Within r2SCAN+D3(BJ), orthorhombic Ba2SiS4 [Ama2] is found to have a lowest optical phonon frequency at Γ (imaginary shown as negative) of 41.12 1/cm, an ε_∞ (isotropic average) of 4.378 and a static refractive index n(0) averaged over directions of 2.092.

tetragonal TaTiSi [I4/mmm] was studied in mBEEF, where its cell volume per atom equals 15.3 A^3/atom.

orthorhombic TaV3CN [Imm2] was studied in GGA-PBEsol, where its K_0 equals 229 GPa.

tetragonal Rb2TeO4 [I4/mmm] was studied in r2SCAN meta-GGA, where its heat of formation equals -1.55 eV atom⁻¹.

Within DFT-LDA, La2NiP2 [I4/mmm] (+3% biaxial strain in the (100) plane) is found to have a lowest optical phonon frequency at Γ (imaginary shown as negative) of 60.23 1/cm.

Within GGA-PBEsol, orthorhombic Sr3SSe2 [Immm] is found to have a K_0 of 48 GPa.

tetragonal RbMnSe2 [I-4m2] was studied in rev-vdW-DF2+SOC, where its magnetic moment equals 1.00 μ_B/atom.

Within MACE-MPA-0 (machine-learned potential), trigonal LuGa3Al2 [P-3m1] is found to have a G_VRH of 19.75 GPa, a VRH Young's modulus of 54.09 GPa, an elastic modulus C11 of 100.2 GPa, an elastic modulus C12 of 63.41 GPa, an elastic modulus C13 of 49.32 GPa and an elastic modulus C33 of 98.14 GPa.

Within PET-OMAD-S (machine-learned potential), tetragonal Cu2TlBSe4 [I-4] is found to have a transverse elastic wave velocity in the polycrystal of 2.036 km/s and a Debye temperature from elastic wave velocities of 247.8 K.

hexagonal ordered GaSe0.75S0.25 [P63mc] (+1.2% (0001) biaxial strain) was studied in rVV10 (remark: without LO-TO splitting), where its maximum zone-center phonon frequency (no LO-TO splitting) equals 299 1/cm. When unstrained GaSe0.75S0.25 (alloy, P-6m2) is measured, the highest zone-centre phonon is 324.9 cm⁻¹ (300 K, Raman scattering).

Within HSE12s, cubic W3Ru [Pm-3n] (fixed Ta3Ru cell) is found to have a calculated electronic band gap of 0.00 eV.

WC-type ZrTe was studied in r2SCAN meta-GGA, where its lattice parameter a equals 3.806 Å, its c-axis lattice parameter equals 3.869 Å, its mass per unit volume equals 7.489 g/cm3, its average nearest-neighbour interatomic distance equals 2.927 Å and its mean bond length at the Te site for 6-fold coordination equals 2.927 Å. Measurements on it find a = 3.763, c = 3.862 Å (diffraction).

orthorhombic PdAg5 [Cmmm] (+1.6% (100) biaxial strain) was studied in r2SCAN meta-GGA (remark: without LO-TO splitting), where its maximum zone-center phonon frequency (no LO-TO splitting) equals 167 1/cm.

Within r2SCAN meta-GGA, tetragonal Ti3MnFe2 [P4/mmm] (pressurized to 4 GPa) (remark: without LO-TO splitting) is found to have a maximum zone-center phonon frequency (no LO-TO splitting) of 384 1/cm.

Within SevenNet-l3i5 (machine-learned potential), orthorhombic Ba2SbAsO7 [Imma] is found to have a cell volume per atom of 14.5 A^3/atom.

Within r2SCAN meta-GGA, PtRh3 [Pm-3m] is found to have a cell volume per atom of 14.1 A^3/atom.

Within r2SCAN meta-GGA, hexagonal NiCo2SiGe [P-6m2] (pressurized to 6 GPa) is found to have a calculated electronic band gap of 0.00 eV.

Within r2SCAN meta-GGA, monoclinic GaAlSe3 [Cc] is found to have a mean distance between the Se site and its first-shell neighbors of 2.418 Å.

monoclinic Nb6Cr [C2/m] (+0.5% strain applied along the [100] axis) was studied in r2SCAN meta-GGA, where its electronic DOS in a window of about ±0.2 eV centered on the Fermi energy equals 1.223 states/eV per atom, its elastic strain energy equals 0.151 meV per atom and its uniaxial tensile stress (negative in compression) equals 0.178 GPa.

Within HSEsol, tetragonal SiS2 [I-42d] (-4.5% uniaxial strain along [001]) is found to have a calculated minimum direct band gap of 4.251 eV.

hexagonal Ni3ZnSi2 [P6/mmm] was studied in GGA-PBEsol, where its electronic DOS in a window of about ±0.2 eV centered on the Fermi energy equals 0.451 states/eV per atom, its G_VRH equals 89.82 GPa, its VRH Young's modulus equals 229.5 GPa, its elastic modulus C11 equals 279.4 GPa, its elastic modulus C12 equals 118.4 GPa and its elastic modulus C13 equals 101.0 GPa.

Within GGA-PBEsol, PbCd2S3 [Imm2] is found to have a low-frequency dielectric constant of 11.2.

Within r2SCAN+rVV10, orthorhombic ScPdAgZn [Imm2] is found to have an electronic DOS in a window of about ±0.4 eV centered on the Fermi energy of 0.517 states/eV per atom.

monoclinic BaBiO3 [C2/m] was studied in r2SCAN meta-GGA, where its cell volume per atom equals 16.6 A^3/atom. Experimentally, it has a volume of 16.42 Å³/atom (diffraction).